DFT results

compound & symmetry & case & functional & remark & result & lab value \\
\hline
MoAs2 & Cmc21 & - & PET-OMat-S (machine-learned potential) & - & volume 17.2 Å³/atom & MoAs2 (C2): volume = 16.77 Å³/atom (diffraction) \\
RePtS$_{2}$Se$_{2}$ & No. 8 & on the lattice of TaPtS2Se2 & optB88-vdW & - & density of states within about 0.2 eV of the Fermi level 0.668 states/eV per atom & - \\
HgGa$_{4}$As$_{4}$S & No. 160 & -2.4% biaxial strain in the (10-10) plane & r2SCAN & - & mean electron mass 0.06 m_e & - \\
Ge$_{4}$SSe$_{2}$Te & No. 6 & - & rev-vdW-DF2 & - & hole mass (harmonic mean over directions) 0.314 m_e & - \\
Nb$_{2}$TiN$_{3}$ & No. 71 & +3% biaxial strain in the (100) plane & PBEsol & - & density of states within about 0.2 eV of the Fermi level 0.447 states/eV per atom; energy relative to the unstrained cell 30.75 meV/atom; mean in-plane stress, positive in tension 15.85 GPa & - \\
Pb4SnSTe4 & I4/mmm & -2.4% uniaxial strain along [001], other dimensions held & HSE06 & - & mean distance to the nearest neighbour 3.044 Å; shortest distance from Sn to its first shell of neighbours 3.057 Å; longest distance from Sn to its first shell of neighbours 3.207 Å & - \\
Sc$_{4}$Ni$_{3}$In & No. 166 & - & r2SCAN & - & bulk modulus 103 GPa & - \\
GdTlS$_{2}$ & No. 166 & - & r2SCAN & - & energy of formation -1.70 eV/atom & - \\
VNi$_{7}$ & No. 225 & +3% biaxial strain in the (001) plane, other dimensions held & PBEsol & - & net moment 0.24 μB/atom & - \\
La$_{4}$ZrN$_{5}$ & No. 87 & - & PET-OMAD-S (machine-learned potential) & - & volume 16.7 Å³/atom & - \\
Be$_{2}$CuInTe$_{4}$ & No. 121 & - & SevenNet-l3i5 (machine-learned potential) & - & energy of formation -0.29 eV/atom & - \\
SnO & No. 29 & +3% uniaxial strain along [100], other dimensions held & SCAN+rVV10 & - & mean electron mass 0.53 m_e & - \\
As$_{2}$PTe$_{3}$ & No. 164 & - & r2SCAN+rVV10 & - & energy of formation 0.11 eV/atom & - \\
FeGe$_{2}$SeTe$_{2}$ & No. 71 & - & TM & not the ground state & net moment 0.60 μB/atom & - \\
CuSn$_{2}$Sb$_{3}$ & No. 9 & - & r2SCAN & - & energy of formation 0.01 eV/atom & - \\
Al$_{2}$NbB$_{4}$ & No. 71 & - & r2SCAN & - & density of states within about 0.2 eV of the Fermi level 0.215 states/eV per atom & - \\
Hg3Ag & Pmm2 & on the lattice of Au3Ag & HSE06 & - & calculated band gap 0.00 eV & - \\
PtGeO & No. 29 & - & HLE17 & - & hole mass (harmonic mean over directions) 1.139 m_e & - \\
PdRuF$_{6}$ & No. 149 & - & PBEsol & - & energy of formation -1.46 eV/atom & - \\
NiCdF$_{6}$ & No. 148 & -2% uniaxial strain along [0001] & HSE06 & - & lattice constant a 5.164 Å; lattice constant c 13.55 Å; density 4.539 g/cm³; mean distance to the nearest neighbour 1.830 Å; shortest distance from F to its first shell of neighbours 1.770 Å; longest distance from F to its first shell of neighbours 1.770 Å & - \\
Ti$_{6}$GeSb & No. 200 & - & OFR2 & - & volume 16.5 Å³/atom & - \\
NbCu & No. 123 & - & RPA@r2SCAN & - & energy of formation 0.11 eV/atom & - \\
Fe$_{5}$Hg & No. 65 & - & LDA & - & net moment 2.13 μB/atom & - \\
MgZnGe & No. 194 & - & r2SCAN & - & shear modulus (Hill average) 22.53 GPa; Young's modulus (Hill average) 60.28 GPa; elastic constant C11 150.4 GPa; elastic constant C12 79.41 GPa; elastic constant C13 22.10 GPa; elastic constant C33 73.07 GPa & - \\
Ta$_{2}$CuCS$_{2}$ & No. 156 & - & r2SCAN & - & energy of formation -0.85 eV/atom & - \\
HfSn$_{2}$S$_{6}$ & - & sheet & HSE06@PBE & - & calculated smallest direct gap 2.442 eV & - \\
Rb2KCu3Bi2 & R-3m & - & MACE-MPA-0 (machine-learned potential) & - & bulk modulus 19 GPa & - \\
Li$_{3}$Y$_{3}$Pd$_{2}$PtSi$_{3}$ & No. 8 & Imm2 order & r2SCAN & - & calculated band gap 0.76 eV & - \\
hexagonal Cu2Fe3Ho & P6/mmm, #191 & - & HSE06 & - & net moment 2.06 μB/atom & - \\
Lu$_{2}$ScInN & No. 123 & - & revTPSS & - & density of states within about 0.2 eV of the Fermi level 0.372 states/eV per atom & - \\
CsBrF$_{6}$ & No. 166 & -1.5% uniaxial strain along [0001] & GLLB-SC & doubtful & mean electron mass 1.90 m_e & - \\
CoNi$_{3}$GeSi$_{3}$ & No. 6 & - & r2SCAN & - & density of states within about 0.2 eV of the Fermi level 0.261 states/eV per atom & - \\